DFT results

tetragonal ThSbTe (P4/nmm, no. 129), under biaxial strain of +2% in the (100) plane; DFT (PBEsol) (remark: doubtful); N(E) within ~0.2 eV of E<sub>F</sub>: 0.504 states/eV per atom
W3Ru (Pm-3n); revPBE; volume: 16 Å³/atom
orthorhombic zirconium chromium nitride (ZrCr<sub>3</sub>N<sub>4</sub>) (Cmmm, no. 65), 6 GPa; DFT (r2SCAN); N(E) within ~0.2 eV of E<sub>F</sub>: 0.183 states/eV per atom; DOS spin polarization near E<sub>F</sub>: -13.89 %; max. atomic spin moment m<sub>s</sub>: 2.811 Bohr magnetons
Ge2BiGaTe5 (P3m1), +1% uniaxial strain along [1-100]; rev-vdW-DF2; uniaxial tensile stress (negative in compression): 0.101 GPa
tetragonal HfSnC<sub>2</sub>O<sub>8</sub> (I-4m2, no. 119), 1.5 GPa; vdW-DF-cx (remark: doubtful); CBM effective mass: 0.60 m_0
trigonal GaB<sub>3</sub>As<sub>2</sub>Sb<sub>2</sub> (P3m1, no. 156); DFT (PBEsol); volume: 18 Å³/atom
monoclinic Pd<sub>2</sub>PSb<sub>2</sub>Cl (P2<sub>1</sub>, no. 4); DFT (PBEsol); N(E) within ~0.4 eV of E<sub>F</sub>: 0.293 states/eV per atom
Cu6SeTe5 (Cm); WC (remark: doubtful: it includes the strain energy of another functional's geometry); formation enthalpy: 0.0 eV per atom
cubic ruthenium nickel silicide (RuNiSi) (F-43m, no. 216); DFT (PBE) (remark: without LO-TO splitting); top zone-centre optical mode: 281 cm⁻¹
tetragonal Mg<sub>4</sub>SeTe<sub>3</sub> (P-4m2, no. 115); HSE06@PBE; computed direct gap E<sub>g</sub>,dir: 2.996 eV
orthorhombic cobalt nickel silicide (Co<sub>3</sub>Ni<sub>2</sub>Si<sub>10</sub>) (Immm, no. 71); PET-OMat-S (machine-learned potential); lowest Γ-point phonon frequency excluding acoustic modes (imaginary reported as negative): 92.33 cm⁻¹
tetragonal strontium lithium silicide (SrLi<sub>2</sub>Si<sub>2</sub>) (I4/mmm, no. 139); DFT (PBE); elastic tensor component C<sub>33</sub>: 53.95 GPa; elastic tensor component C<sub>44</sub>: 37.77 GPa; Poisson's ratio (Voigt–Reuss–Hill average): 0.172; longitudinal wave speed c<sub>L</sub> in a polycrystal: 5.627 km s⁻¹; S-wave velocity of the polycrystalline material: 3.543 km s⁻¹; Debye temperature (elastic): 419.4 K
rhombohedral chromium molybdenum carbide (CrMoC<sub>2</sub>) (R-3m, no. 166); DFT-LDA; magnetization M: 0.4 μ_B/atom
CdP2 (Pna21); HSE06@PBE; computed direct gap E<sub>g</sub>,dir: 2.348 eV; vs measured: CdP2 (P43212): band gap = 2.02 eV (single crystal, 293 K)
TiMoN2 (P-6m2); DFT (PBEsol); N(E) within ~0.2 eV of E<sub>F</sub>: 0.480 states/eV per atom
monoclinic GaSbTe<sub>3</sub> (C2/m, no. 12); DFT-LDA; computed energy gap: 0.0 eV